GGA-PBEsol predicts that Li substituting for Mg in MgPt2Ga (I4/mmm) (1 in 8) has a density of states N(E) averaged over approximately EF ± 0.4 eV of 0.228 states/eV per atom. GW (G0W0@PBEsol) gives ordered Cd0.2Zn0.8S (Cm) a computed largest spacing between adjacent energy levels near the Fermi level of 2.594 eV and a computed E_gap (HOMO-LUMO) of 2.594 eV. As measured, Cd0.2Zn0.8S (alloy, F-43m) has a band gap of 3.25 eV (film, 190 nm, optical absorption). HSE gives a film, in (11-20) orientation, of BaNiF6 (barium nickel fluoride) (about 11 Å thick, with chlorine in place of the outermost fluorine) (remark: doubtful: the run may have ended in a false, metastable or unconverged electronic or spin state) a workfunction of 6.1 eV. BLYP gives the (100) facet of ordered Mg0.5Cd0.5S0.5Se0.5 (Pmn21) (slab thickness = 8.3 Å) a valence band maximum below the vacuum level of 5.9 eV. GGA-PBEsol gives the (100) facet of Ca2Pt2Ge (calcium platinum germanide) (Fdd2) (slab thickness = 4.9 Å) a computed bandgap energy of 0.0 eV. r²SCAN predicts that Pd3As2 (palladium arsenide) (Ibam) has a density of states N(E) averaged over approximately EF ± 0.2 eV of 0.373 states/eV per atom. r²SCAN gives substitutional bromine on the sulfur site (BrS) in O3-TiLiS2 (doped with 12.5% bromine) a lattice parameter a of 3.511 Å, a c lattice constant of 18.52 Å, an average nearest-neighbor distance at the 6-coordinate dopant site of 2.719 Å and a change in average atomic volume of 3.482 %. GGA-PBEsol gives the Ir-Co-Zn compound Ir2CoZn (P4mm) a density of states N(E) averaged over approximately EF ± 0.2 eV of 0.898 states/eV per atom, an average vF of 3.284 10⁵ m/s, a spin polarization near EF of -0.18 %, a GH of 125.7 GPa, an aggregate Young's modulus Y (VRH) of 321.6 GPa and an elastic constant C11 of 475.6 GPa.